Simulation summary

formula; symmetry; case; theory; remark; result; measured
cubic TiO2; No. 227; biaxially strained by +1.5% in the (001) plane; DFT-PBE; -; ε_s 7.6; unstrained TiO2 (phase not stated): static permittivity 87 (ceramic, at about 10 MHz, commercial substrate)
wurtzite AlAs; No. 186; biaxially strained by +2% in the (0001) plane; PBE+D3(BJ); -; cell volume per atom 23.5 Å^3/atom; unstrained AlAs (F-43m): volume 22.67 Å³/atom (diffraction)
trigonal CSi5; No. 156; -; DFT-PBE; -; "lattice constant a 3.617 Å; lattice parameter c 9.032 Å; crystal density 2.474 g/cm³; mean NN distance 2.142 Å"; -
AgVSe2; R-3m; -; PET-OMat-S (machine-learned potential); not the ground state; E_form -0.35 eV per atom; -